Simulation summary

AM05 gives Ni2Mo3O8 (P63mc) a net magnetic moment of 0.00 μB per atom.
In the lab, BP (F-43m) shows a static permittivity of 11 (cubic, 298 K). revPBE+D3 gives cubic boron phosphide a static dielectric constant of 9.3.
Experiment gives SnS (Pnma) a static permittivity of 32 (orthorhombic, distorted NaCl). DFT-LDA gives herzenbergite (tin monosulfide) a static dielectric constant of 47.5.
As measured, Bi12SiO20 (I23) has a volume of 15.63 Å³/atom (diffraction). AM05 predicts that sillenite bismuth silicon oxide has a volume of 15.8 Å³ per atom.
In the lab, Al1 C3 Nb4 (P63/mmc) shows a shear modulus of 127 GPa, a Young's modulus of 306 GPa (413 MAX phase) and a Poisson's ratio of 0.2 (413 MAX phase). GGA-PBEsol gives Al1 C3 Nb4 (P6_3/mmc) an isotropic shear modulus of 156 GPa, an isotropic Young's modulus of 381 GPa, an isotropic Poisson's ratio of 0.224, an elastic constant C11 of 450 GPa, an elastic constant C12 of 132 GPa and an elastic constant C13 of 138 GPa.
When Rh2Si (Pnma) is measured, a = 5.41, b = 3.93, c = 7.38 Å (X-ray diffraction, on the paper's own axes). r²SCAN0 gives Rh2Si (Pnma) a lattice constant a of 5.353 Å, a lattice constant b of 3.912 Å and a lattice constant c of 7.324 Å.
HSE06, corrected for spin-orbit coupling gives Cu2ZnSnS4 (I-4) a calculated band gap of 1.43 eV.
Measurements on ZnMn2O4 (I41/amd) find a = 5.72, c = 9.245 Å (hetaerolite). GGA-PBE predicts that tetragonal spinel zinc manganite has a lattice constant a of 5.732 Å and a lattice constant c of 9.456 Å.
Experimentally, BaS (Fm-3m) has a refractive index of 2.155 (B1, rock salt, at 589 nm). r2SCAN meta-GGA gives NaCl-type barium sulfide (on the r2SCAN+D4 structure) (remark: of the electrons alone, at long wavelengths) a refractive index of 2.10 and a birefringence of 0.000.
GGA-PBE gives C15 ytterbium dialuminide a formation energy of -0.42 eV per atom.
When MnTiO3 (R-3) is measured, the volume is 10.89 Å³/atom (diffraction). MS2 gives pyrophanite (manganese titanate) (R-3) a volume of 10.7 Å³ per atom.
Experimentally, WOF4 (C2/m) has a formation enthalpy of -1394.4 kJ/mol (298.15 K). r²SCAN0 predicts that tungsten oxytetrafluoride (P-1) has a formation energy of -2.76 eV per atom.